Computed values

According to GFN1-xTB (tight binding), In4P3As [Cm] (-0.5% biaxial strain in the (010) plane) has a volume of 27 Å³ per atom. At the r2SCAN level, Ta3IrSi4 [Pm] shows a volume of 15 Å³ per atom. According to r2SCAN, Ag2Cu2PF [P4mm] (at 15 GPa) has a volume of 13 Å³ per atom. At the PBEsol level, wurtzite aluminum antimonide [P63mc] shows a volume of 29 Å³ per atom. In experiments on AlSb (F-43m), the volume is 28.86 Å³/atom (diffraction). According to PBE, TiMoN [I41md] has a volume of 12 Å³ per atom. According to PBEsol, Ca2CoAg [P4/mmm] (+2% biaxial strain in the (001) plane) has a volume of 22 Å³ per atom. According to PBEsol, NdRh3C [Pm-3m] (-1.5% biaxial strain in the (001) plane) has a volume of 14 Å³ per atom. At the AM05 level, LuYO3 [P3m1] (+0.5% uniaxial strain along [11-20]) shows a volume of 13 Å³ per atom. According to PBE, cubic gallium nitride (-1.5% uniaxial strain along [111]) has a volume of 12 Å³ per atom. Measurements on unstrained GaN (P63mc) find a volume of 11.52 Å³/atom (diffraction). According to PBEsol, rhombohedral Sb [R-3m] (at 2 GPa) has a volume of 29 Å³ per atom. Measurements on Sb (R-3m) at ambient pressure find a volume of 29.99 Å³/atom (78 K, diffraction). According to LAK, C (carbon) [Fd-3m] has a volume of 6 Å³ per atom. When it is measured, the volume is 5.67 Å³/atom (323 K, diffraction). At the PET-OMat-S (machine-learned potential) level, Ge9SnSi2 [Cm] (+4.5% uniaxial strain along [010]) shows a volume of 25 Å³ per atom. According to PET-OMat-S (machine-learned potential), NiSi2 [Fm-3m] has a volume of 13 Å³ per atom. Experimentally, it has a volume of 13.17 Å³/atom (diffraction). According to PBE+U, EuPd2Ag3 [P6322] has a volume of 19 Å³ per atom. At the PBE level, Bi2FeAlO6 [R3] (+0.8% biaxial strain in the (11-20) plane) shows a volume of 12 Å³ per atom. According to PBE, CsAuSe [Cmcm] (+3.6% uniaxial strain along [100]) has a volume of 41 Å³ per atom. When unstrained CsAuSe (Cmcm) is measured, the volume is 35.34 Å³/atom (diffraction). At the PBE level, Hf3TiCN3 [P4mm] (-2% biaxial strain in the (110) plane) shows a volume of 11 Å³ per atom. According to PBE, ZrSi3C2Ge2 [P3m1] has a volume of 15 Å³ per atom. According to r2SCAN, InAlN2 [Cm] (+1.2% uniaxial strain along [010]) has a volume of 13 Å³ per atom. According to SevenNet-l3i5 (machine-learned potential), CuFe2Se4 [Fd-3m] has a volume of 18 Å³ per atom. At the PBE+U level, ScVGe2O7 [Cmme] shows a volume of 11 Å³ per atom. According to LDA, Ge2Bi2Te5 [Cm] (+0.8% biaxial strain in the (001) plane) has a volume of 31 Å³ per atom. According to SevenNet-l3i5 (machine-learned potential), Li3Al2Bi2 [C2/m] (remark: doubtful: it relaxed to a cell whose proportions differ from the given one's by over 8%) has a volume of 25 Å³ per atom. According to r2SCAN+D3(BJ), Sb2S3 (antimony trisulfide) [R-3m] (-2.4% biaxial strain in the (0001) plane) has a volume of 24 Å³ per atom. Experiment gives unstrained Sb2S3 (Pnma) a volume of 24.16 Å³/atom (diffraction).